## TiZrO4 (P-4m2)
LDA results
calculated minimum direct band gap: 2.347 eV
expt.: TiZrO4 (alloy, Pbcn): band gap = 3.65 eV (diffuse reflectance at room temperature)

## tetragonal AsCu4Sb (No. 99), +2% uniaxial deformation along [100]
PBE results
calculated VBM–CBM gap: 0.0 eV